DFT results

| Crystal | Space group | System | Theory | Result | observed |
|---|---|---|---|---|---|
| PdIn | Pm3̄m | pressure: 9 GPa | GGA-PBEsol | lattice parameter a 3.188 Å; crystallographic density D_x 11.34 g/cm3; mean nearest-neighbour distance 2.761 Å; shortest Pd–X distance (X in the first shell) 2.761 Å; first-shell Pd bond distance (max.) 2.761 Å; ΔV/V_0 -5.433 % | PdIn (Pm-3m) at ambient pressure: a = 3.243 Å |
| Ta2WMo2 | Fmmm | +0.8% uniaxial strain along [001] | GGA-PBEsol | lattice parameter a 3.180 Å; b lattice parameter 4.538 Å; unit-cell parameter c 22.54 Å; crystallographic density D_x 15.06 g/cm3; mean nearest-neighbour distance 2.734 Å; shortest Mo–X distance (X in the first shell) 2.678 Å | - |
| tetragonal barium metatitanate | - | biaxial ε_∥ = +1%, (001) plane | GGA-PBE | lattice parameter a 4.031 Å; unit-cell parameter c 4.150 Å; crystallographic density D_x 5.742 g/cm3; mean nearest-neighbour distance 2.100 Å; shortest Ba–X distance (X in the first shell) 2.819 Å; first-shell Ba bond distance (max.) 2.968 Å | unstrained BaTiO3 (P4mm): density 6 g/cm³ (300 K); unstrained BaTiO3 (ferroelectric tetragonal perovskite, P4mm): a = 3.992, c = 4.036 Å (300 K) |
| SrAl₂SnO₆ | I4̄2m | pressure: 2 GPa | r²SCAN | lattice parameter a 5.255 Å; unit-cell parameter c 7.395 Å; crystallographic density D_x 5.793 g/cm3; mean nearest-neighbour distance 1.975 Å; shortest O–X distance (X in the first shell) 1.849 Å; first-shell O bond distance (max.) 2.096 Å | - |
| ReMoO6 | P4/mmm | +0.8% biaxial strain in the (001) plane | GGA-PBEsol | lattice parameter a 3.806 Å; unit-cell parameter c 7.552 Å; crystallographic density D_x 5.740 g/cm3; mean nearest-neighbour distance 1.888 Å; shortest Mo–X distance (X in the first shell) 1.903 Å; first-shell Mo bond distance (max.) 1.914 Å | - |
| NaAuRe₂O₈ | I4̄ | pressure: 4.5 GPa | GGA-PBEsol | lattice parameter a 5.209 Å; unit-cell parameter c 11.10 Å; crystallographic density D_x 7.942 g/cm3; mean nearest-neighbour distance 1.851 Å; shortest Na–X distance (X in the first shell) 2.389 Å; first-shell Na bond distance (max.) 2.497 Å | - |
| Sc₂AlN₃ | C2/c | biaxial ε_∥ = +1%, (100) plane | GGA-PBEsol | lattice parameter a 5.288 Å; b lattice parameter 9.361 Å; unit-cell parameter c 5.366 Å; crystallographic density D_x 4.205 g/cm3; mean nearest-neighbour distance 2.138 Å; shortest Al–X distance (X in the first shell) 2.099 Å | - |
| WReSe₄ | P6̄m2 | - | rev-vdW-DF2 | lattice parameter a 3.302 Å; unit-cell parameter c 12.94 Å; crystallographic density D_x 9.322 g/cm3; mean nearest-neighbour distance 2.540 Å | - |